When Ba2Ag2Al in Immm, No. 71 is calculated with DFT (PBEsol), the theoretical band gap is 0.00 eV. When ScV3O6 in R3, No. 146 is calculated with r2SCAN meta-GGA, the theoretical band gap is 0.00 eV. When BaCuP in P-6m2, No. 187 is calculated with AM05, the theoretical band gap is 0.00 eV. When Mg2Si (Fm-3m) is measured, the band gap is 0.77 eV (cubic). We ran HSE06 hybrid DFT on Mg2Si (magnesium silicide) in Fm-3m, No. 225 and found that its theoretical band gap is 0.57 eV. When Al3NPAs in P3m1, No. 156 (under 16 GPa pressure) is calculated with r2SCAN0, the theoretical band gap is 1.26 eV. We ran r2SCAN meta-GGA on Hg2Mg4SeTe5 in P3m1, No. 156 (under uniaxial strain of -1.6% in the [11-20] direction) and found that its theoretical band gap is 0.23 eV. When Ti2TaGe in Fm-3m, No. 225 is calculated with MS-B86bl, the theoretical band gap is 0.00 eV. We ran HISS on Ba2Sc2P2N in I4/mmm, No. 139 and found that its theoretical band gap is 0.00 eV. When CaGeO in P4/nmm, No. 129 is calculated with DFT-LDA, the theoretical band gap is 0.00 eV. When orthorhombic VIr (under uniaxial strain of -1.5% in the [100] direction) is calculated with PBEsol+DMFT, the theoretical band gap is 0.00 eV. We ran HSE06 hybrid DFT on SrMgTe2 in R-3m and found that its theoretical band gap is 2.46 eV. When CsCuC2 in P42/mmc, No. 131 (under uniaxial strain of +1.5% in the [110] direction) is calculated with PBEsol+D3, the theoretical band gap is 1.62 eV. When YZnSn2 in P4/nmm, No. 129 ((001) in-plane biaxial strain of -1%) is calculated with TM, the theoretical band gap is 0.00 eV. We ran AM05 on ordered Sr2Sb0.5As0.5 in P4/mmm, No. 123 and found that its theoretical band gap is 0.00 eV. We ran DD-PBE0 on SnFBr in C2/m, No. 12 (under 4 GPa pressure) and found that its theoretical band gap is 2.95 eV. As measured, unstrained SnS (orthorhombic, Pnma) has a band gap of 1.11 eV (single crystal, 77 K, indirect, optical absorption). We ran HSE06 hybrid DFT on α-SnS in Pnma (-2.25% uniaxial strain along [010]) and found that its theoretical band gap is 1.22 eV. When hexagonal-diamond germanium (+2.4% (0001) biaxial strain, out-of-plane dimension fixed) is calculated with DFT-LDA, the theoretical band gap is 0.00 eV. Experimentally, unstrained SrTiO3 (cubic perovskite) has a band gap of 3.3 eV (stated as direct at zone centre). When SrTiO3 (strontium titanate) in P21/m, No. 11 (uniaxial [001] strain of +3%, laterally clamped) is calculated with r2SCAN+D3(BJ)-ATM, the theoretical band gap is 4.41 eV. In the lab, unstrained RuSi (P213) shows a band gap of 0.26 eV (electrical transport). When FeSi-type RuSi in P213 (-3% biaxial strain in the (111) plane) is calculated with DFT-LDA (remark: doubtful: the gap is so narrow that the bands may be crossed or inverted), the theoretical band gap is 0.12 eV. When Mg3Zr2Ru in P4/mmm, No. 123 is calculated with r2SCAN meta-GGA, the theoretical band gap is 0.00 eV. We ran DFT (PBEsol) on Li2NaInCl6 in R3, No. 146 (at the lattice parameters of Li2AgInCl6) and found that its theoretical band gap is 3.69 eV. When VCr7 in Pm-3, No. 200 is calculated with HISS, the theoretical band gap is 0.00 eV. We ran WC on HfMoGe in Pnma, No. 62 (under uniaxial strain of +1.5% in the [010] direction) and found that its theoretical band gap is 0.00 eV. We ran DD-r2SCANH+SOC on HgMg3SeTe3 in Amm2, No. 38 and found that its theoretical band gap is 2.05 eV.